Computed values

## aluminum boride (Al₆B) (Pmmm), spin polarization neglected
r²SCAN results
volume: 14.6 Å³ per atom

## NbSn2Bi (P-1)
r2SCAN+rVV10 results
volume: 24.9 Å³ per atom

## aluminum molybdenum telluride (Al₂MoTe₄) (Cmcm)
r2SCAN+rVV10 results
volume: 33.7 Å³ per atom

## tungsten rhodium arsenide (WRh₃As₅) (P4̄c2)
r2SCAN+rVV10 results
volume: 16.7 Å³ per atom

## NiCo3S4 (Cm)
r2SCAN+rVV10 results
volume: 14.2 Å³ per atom

## Ag-Zn compound Ag₃Zn (Fm3̄m), spin polarization neglected
r2SCAN+rVV10 results
volume: 16.2 Å³ per atom

## AuGa3O6 (P2/m)
r²SCAN results
volume: 11.7 Å³ per atom

## CrP₂N₅ (P2₁/c)
HSE06+D3 results
volume: 11.2 Å³ per atom

## iron cobalt boride (Fe₃CoB₃) (Pmc2₁)
r²SCAN results
volume: 8.5 Å³ per atom

## HfAsSe (Immm)
r2SCAN+D4 results
volume: 20.0 Å³ per atom

## Fe2PdAl3 (Pmmm)
r²SCAN results
volume: 13.1 Å³ per atom

## cesium strontium yttrium arsenide (CsSr₄YAs₄) (C2/m)
r²SCAN results
volume: 33.0 Å³ per atom

## FrCuTe₃Se (P2₁2₁2₁)
r2SCAN+rVV10 results
volume: 34.4 Å³ per atom

## bismuth copper nickel oxide (BiCuNi₂O₆) (Pnma)
r2SCAN+U+rVV10 results
volume: 10.9 Å³ per atom

## copper oxide (CuO) (P4₂/mmc)
r²SCAN results
volume: 10.8 Å³ per atom
expt.: CuO (C2/c): volume 10.11 Å³/atom (diffraction)

## KFeH4P4O14 (P-1)
r2SCAN+U+rVV10 results
volume: 11.2 Å³ per atom